Calculated properties

DFT (r2SCAN) run on Ti2PtPdGa2 (P-6m2), Pb substituting for Ga (next to 3 Pd, 2 Pt and 6 Ti), 1 in 12 finished: substitution energy = 1.52 eV
DFT (PBEsol) run on TaPt (Cmcm), (110) surface, 10.8 Å film finished: vacuum work function = 4.29 eV
hybrid DFT (HSE06) run on Pt3PdSe8, neutral Se vacancy (V_Se) (next to 1 Pd and 2 Pt) in a sheet, 48-atom cell finished: thickness excluding van der Waals radii = 2.687 Å, mean outward displacement of first-shell atoms from the defect site = -0.012 Å, max. displacement of host atoms = 0.075 Å
r²SCAN+SOC run on Ti3HfCN3 (Pm-3m), Zr substituting for Hf, 1 in 4 finished: substitution energy = 0.16 eV
optB86b-vdW run on MoO3-II (P2_1/m, No. 11), Ag incorporated on the Mo sublattice (Ag_Mo), 1 in 8 (remark: doubtful: it includes the strain energy of another functional's geometry) finished: substitution energy = 12.52 eV
DFT (PBEsol) run on (10-11) AuAg surface (P-3m1, No. 164), 9.6 Å film finished: D(E) averaged from about 0.2 eV below to about 0.2 eV above E_F = 0.281 states/eV per atom
hybrid DFT (HSE06) run on RuAl₂ (I4/mmm, No. 139), bismuth substituting for aluminum, 1 in every 18 substituted (remark: doubtful: a hybrid seldom loses a moment, so this one has probably kept a false state from its start) finished: calculated widest band gap in the vicinity of the Fermi level = 0.378 eV, calculated E_gap (HOMO-LUMO) = 0.000 eV, total spin moment per cell = 0.000 μ_B, largest on-site spin moment = 0.000 μ_B [experiment: undoped RuAl2 (Fddd): band gap = 0.3 eV (polycrystal, 95% dense, Arrhenius fit of resistivity above 500 K)]
r²SCAN+D3(BJ)-ATM run on Zr3TiS8, neutral S vacancy (V_S) (next to 3 Zr) in a sheet, 36-atom cell (remark: doubtful: the moment doesn't fit the electron count, so bands are partly filled on this k-mesh) finished: total spin moment per cell = 1.5 μ_B, largest on-site spin moment = 0.278 μ_B
DFT (r2SCAN) run on CaCo3V4O12 (Im-3, No. 204) (remark: doubtful) finished: D(E) averaged from about 0.4 eV below to about 0.4 eV above E_F = 0.460 states/eV per atom, spin polarization around the Fermi energy = 80.67 %
HISS run on BaIn3Bi (I4mm), (100) surface, 9.8 Å film finished: calculated E_gap = 0.00 eV
DFT (r2SCAN) run on Hf5Si4 (P4_12_12, No. 92), Sb incorporated on the Si sublattice (Sb_Si) (site 1 of 2), 1 in 16 finished: D(E) averaged from about 0.4 eV below to about 0.4 eV above E_F = 0.461 states/eV per atom
HISS+SOC run on (100) Sc2Ga3AlN6 surface (C2/m, No. 12), 9.1 Å film finished: ionization energy = 5.03 eV